r2SCAN+rVV10 run on Sc5Co4Cu (space group P4/mmm) finished: mean atomic volume = 15.2 Å3/atom
rev-vdW-DF2 run on Hf3VTe8 (space group R-3m) finished: mean atomic volume = 29.4 Å3/atom
r2SCAN meta-GGA run on La3RhSe2 (space group I4/mmm) finished: mean atomic volume = 28.2 Å3/atom
r2SCAN+rVV10 run on Fr2WBr6 (space group Fm-3m) finished: mean atomic volume = 34.0 Å3/atom
r2SCAN meta-GGA run on LuSc5Ru4Al2 (space group I4/mmm) finished: mean atomic volume = 17.8 Å3/atom
r2SCAN meta-GGA run on MgLaZn2In (space group F222) finished: mean atomic volume = 22.5 Å3/atom
DFT (PBEsol) run on Mo8CP3 (space group P422) finished: mean atomic volume = 13.3 Å3/atom
DFT (PBEsol) run on ZrMo3Hf2Ta2C4N4 (space group C2/m) finished: mean atomic volume = 10.9 Å3/atom
PET-OMat-S (machine-learned potential) run on SrPtZn (space group P-62m) finished: mean atomic volume = 22.6 Å3/atom
DFT (PBEsol) run on cubic KNbO3 finished: mean atomic volume = 12.6 Å3/atom [experimental value: KNbO3 (P4mm): volume = 12.98 Å³/atom (diffraction)]
r2SCAN+rVV10 run on NbRh3 (space group Pm-3m) finished: mean atomic volume = 14.3 Å3/atom [experimental value: volume = 14.34 Å³/atom (diffraction)]
HSE06 hybrid DFT run on SnSi8C (space group Cm) finished: mean atomic volume = 19.0 Å3/atom